DFT results

Formula	Symmetry	Case	expt.	Method	Remark	Mean electron mass [m_e]
WSBr₄	P-1, triclinic	-	-	HSE06+D3	-	3.89
Ga₃Al₂P₄Sb	Imm2, orthorhombic	+3% biaxial strain parallel to (001)	-	OFR2	-	0.18
CuPt-ordered Ga₂PAs	R3m, rhombohedral	external pressure of 1.5 GPa	-	DFT-PBEsol	-	0.11
CsInCdCl₆	P312, trigonal	-	-	DFT (r2SCAN)	-	0.71
Mg2PbZnSe4	Pm	-	-	DFT (LDA)	-	0.45
PbHg2ZnSe4	R3m	-	-	DFT (r2SCAN)	-	0.10
β-SnS	-	-1% biaxial strain parallel to (010)	unstrained SnS (Pnma): electron mass = 0.45 m_e (density-of-states, approximate)	hybrid DFT (HSE06)	-	0.24
N	Immm, orthorhombic	external pressure of 1.5 GPa	-	vdW-DF-cx	-	1.94
C6H2Cl2O4	P21/c	at 3 GPa	-	DFT (r2SCAN)	-	2.69
Rb2CaPbBr6	Fm-3m	-	-	DFT-PBEsol	-	0.41
C₆H₂Br₂N₂O	P2₁2₁2₁, orthorhombic	external pressure of 3 GPa	-	rVV10	-	3.40
SbCl5	P21/c	at 3 GPa	-	r2SCAN+D4	doubtful	2.30
C₆H₈N₁₀O₁₀	P-1, triclinic	external pressure of 1.5 GPa	-	r2SCAN+D3(BJ)	-	3.92
BaCaBiBr	R-3m, rhombohedral	uniaxial strain ∥ [1-100]: -4.5%	-	DFT (r2SCAN)	doubtful	0.69
BN	F-43m, cubic	-	-	WC	-	0.38
HfTi3O8	C2/m	-	-	DFT (r2SCAN)	doubtful	1.00
Cu₂MnHfS₄	I-42m, tetragonal	+2% biaxial strain parallel to (010)	-	hybrid DFT (HSE06)	-	0.58
Ca2In3GaB4O14	R3	-	-	DFT (r2SCAN)	-	0.66
K₂TlPO₄	Imm2, orthorhombic	ε_biax = +1.5% in the (001) plane, all other strains zero	-	r2SCAN+D3(BJ)	-	0.96
TiSHBr	R3m, rhombohedral	with the lattice vectors of TiSHCl	-	r2SCAN+D3(BJ)	-	1.14
Kr	Fm-3m	-	Kr (solid, Fm-3m): electron mass = 0.5 m_e (from Wannier series of methyl iodide impurity, impurity absorption spectra)	rVV10	-	0.42
zinc-blende CdSe	-	uniaxial strain ∥ [111]: +1.5%	CdSe (F-43m): electron mass = 0.119 m_e (film, doped, 10.5 nm, 4.2 K, cyclotron resonance)	OFR2	-	0.07
Na₂InBiCl₆	R3, rhombohedral	with the lattice vectors of Na₂InBiBr₆	-	DFT (r2SCAN)	-	1.07
C₈H₉NOS	P-1, triclinic	external pressure of 1.5 GPa	-	HSE06+D3(BJ)	doubtful	3.59